First-principles data

Fe2Co, (001) film, about 12 Å thick ({110} on the underlying cubic axes); PW91; total magnetic moment per atom 2.3 μB/atom
Ti2N (space group I41/amd); LDA; enthalpy of formation -1.6 eV/atom [experiment: Ti2N (P42/mnm): formation enthalpy = -397.4 kJ/mol, or -1.373 eV/atom (handbook value quoted as experimental)]